compound	space group	system	functional	remark	result	experiment
SrMg₂InO	P4/mmm, No. 123	-	MACE-MPA-0 (machine-learned potential)	-	second-order elastic constant C44 38.10 GPa; maximum zone-centre phonon frequency ω_max of the modelled cell 267.8 1/cm; polycrystalline Poisson's ratio ν (Hill average) 0.305	-
Nb5Pd	P4/mmm	-	SCAN	-	DOS within ~0.4 eV of EF 0.992 states/eV per atom	-
BeHgSiGeAs4	I-4	1 + 1 superlattice	DFT-PBEsol	-	heat of formation -0.05 eV atom⁻¹	-
Ta₃Ni₂	I4/mmm, No. 139	-	EAM (force field)	-	G_VRH 32.11 GPa; Hill-averaged Young's modulus 89.38 GPa; second-order elastic constant C11 140.2 GPa; second-order elastic constant C12 132.4 GPa; second-order elastic constant C13 127.4 GPa; second-order elastic constant C33 208.1 GPa	-
W₂BC₂	Imm2, No. 44	-	DFT-r2SCAN	-	cell length a 2.850 Å; b-axis length 3.276 Å; unit-cell parameter c 10.03 Å; calculated density 14.27 g/cm3; average distance from each atom to its closest neighbor 1.883 Å; average bond length from W to its 8 closest atoms 2.313 Å	-
D022 niobium trialuminide	I4/mmm, No. 139	-	DFT-r2SCAN	-	atomic volume 15.7 Å3/atom	-
Pd₂NiPtSi₂	P4̄m2, No. 115	superlattice period 1 + 1	DFT-PBEsol	-	atomic volume 13.6 Å3/atom	-
Pt4NiCu3	P4/mmm	-	DFT-r2SCAN	-	atomic volume 13.4 Å3/atom	-
tin(II) oxide (SnO)	Pbcm, No. 57	-	r2SCAN+rVV10	-	computed VBM–CBM gap 1.85 eV	SnO (P4/nmm): band gap 0.7 eV
Sr₂La₂CoRh	C2/m, No. 12	superlattice period 2 + 2	BEEF-vdW	-	atomic volume 32.7 Å3/atom	-
Sc₄Fe₄Si₃Ge	Pm, No. 6	-	DFT-r2SCAN	doubtful: a missing or small moment may come from starting with too little spin, or none	calculated density 5.282 g/cm3; average distance from each atom to its closest neighbor 2.439 Å; cell length a 6.547 Å; b-axis length 4.043 Å; unit-cell parameter c 6.651 Å; average bond length from Fe to its 4 closest atoms 2.353 Å	-
2H-YCuO₂	-	-	DFT-PBEsol	-	atomic volume 15.0 Å3/atom	-
Sr2Mg2BiSb	P4/nmm	2 + 2 superlattice	DFT-HSE06	doubtful: it includes the strain energy of another functional's geometry	heat of formation -0.77 eV atom⁻¹	-
Ti₆SnPb	P3̄, No. 147	superlattice period 3 + 3	DFT-HSE06	-	computed VBM–CBM gap 0.00 eV	-
EuLiTeF	P4/nmm, No. 129	-	mBEEF	-	max. atomic spin moment ms 6.761 μB	-
Ni2Cu	P-3m1	-	OFR2	doubtful: it includes the strain energy of another functional's geometry	heat of formation 0.02 eV atom⁻¹	-
lead disulfide (PbS₂)	Pnnm, No. 58	-	rSCAN	-	computed VBM–CBM gap 0.73 eV	-
Sc₂NiPd	P4/mmm, No. 123	superlattice period 4 + 4	OFR2	-	DOS within ~0.4 eV of EF 0.677 states/eV per atom	-
hafnium germanate (HfGeO₄)	I4₁/amd, No. 141	-	MACE-MPA-0 (machine-learned potential)	-	atomic volume 11.9 Å3/atom	HfGeO4 (I41/a): volume 10.34 Å³/atom (diffraction)
SrRhNiBiSb	P4/nmm, No. 129	superlattice period 1 + 1	DFT-r2SCAN	-	heat of formation -0.57 eV atom⁻¹	-
Nb₂AgRuIr₂Cu₂	Pmmm, No. 47	superlattice period 2 + 2	DFT-PBEsol	-	heat of formation -0.06 eV atom⁻¹	-
MnFeCo6Ga4	Cmmm	1 + 1 superlattice	DFT-PBEsol	-	heat of formation -0.23 eV atom⁻¹	-
ZrNbC	P-3m1	4 + 4 superlattice	DFT-PBEsol	-	DOS within ~0.4 eV of EF 0.737 states/eV per atom	-
TaTiSi	P4/nbm, No. 125	superlattice period 2 + 2	DFT-r2SCAN	-	calculated density 9.059 g/cm3; average distance from each atom to its closest neighbor 2.578 Å; cell length a 6.134 Å; unit-cell parameter c 10.01 Å; average bond length from Ta to its 15 closest atoms 3.002 Å; average bond length from Ti to its 15 closest atoms 2.989 Å	-